Computed values

Task: estimate the GGA-PBE result for NiSb2 (Pnnm) (-1.2% biaxial strain in the (001) plane).
Answer: V/N 21.3 Å^3/atom
Experimentally, unstrained NiSb2 (Pnnm) has a volume of 20.95 Å³/atom (diffraction).

Q: What does rigid-ion Morse (force field) give for BaSrZr2O6 (Amm2) (remark: doubtful)?
A: The lowest zone-centre optic mode frequency (negative when imaginary) is 75.81 cm^-1.